First-principles data

| compound | symmetry | case | theory | remark | result | experiment |
|---|---|---|---|---|---|---|
| CsPbBrCl2 | P4/mmm | - | GGA-PBEsol | - | polycrystalline transverse sound velocity 1.482 km s⁻¹; Debye temperature (elastic) 148.2 K | - |
| TiGeSi | C2/c | (001) surface, 4.3 Å film | DFT-LDA | doubtful: it includes the strain energy of another functional's geometry | E_surf 1.9 J m-2 | - |
| Hf2S2SeTe | Pm, No. 6 | neutral F at an interstitial site, 24-atom cell | rev-vdW-DF2 | - | electronic DOS in a window of about ±0.4 eV centered on the Fermi energy 0.173 states/eV per atom | - |
| Hf2ZrTiO8 | Pm | neutral O interstitial, 24-atom cell, from the pure elements | GGA-PBEsol | - | defect formation energy 1.7 eV | - |
| InGa2PAs2 | I-4m2, No. 119 | - | PET-OMat-S (machine-learned potential) | - | GH 33.68 GPa; Hill-averaged Young's modulus 85.01 GPa; elastic stiffness c11 109.9 GPa; elastic stiffness c12 23.32 GPa; elastic stiffness c13 44.50 GPa; elastic stiffness c33 91.62 GPa | - |
| TiTaWMo(010) surface | Cmm2, No. 35 | 4.5 Å film | DFT-LDA | - | calculated Eg 0.0 eV | - |
| wurtzite GaSb | P63mc | (11-20) surface, 10.8 Å film | DFT-LDA | - | ionization potential 4.9 eV | GaSb (F-43m): ionisation energy 4.91 eV |
| NbMoSe4 | P-6m2 | Bi substituting for Se (next to 3 Mo), 6.25% Bi | WC | doubtful | electronic DOS in a window of about ±0.4 eV centered on the Fermi energy 0.517 states/eV per atom | - |
| ZrTiGe2Si2 | C2 | - | r²SCAN | - | volume per atom 16 A^3/atom | - |
| Ga4CO4 | Cmc21, No. 36 | - | MACE-MPA-0 (machine-learned potential) | - | bulk modulus K 77 GPa | - |
| Ni | I4/mmm | - | MACE-MPA-0 (machine-learned potential) | - | volume per atom 11 A^3/atom | Ni (Fm-3m): volume 10.94 Å³/atom (diffraction) |
| spinel Sc2MnSe4 | - | neutral Se vacancy, 28-atom cell | HSE | doubtful: the moment doesn't fit the electron count, so bands are partly filled on this k-mesh | calculated largest energy gap near the Fermi level 1.592 eV; calculated E_LUMO − E_HOMO 0.000 eV; total magnetic moment per cell 18.5 μB; largest single-site spin moment (m_max) 4.475 μB | - |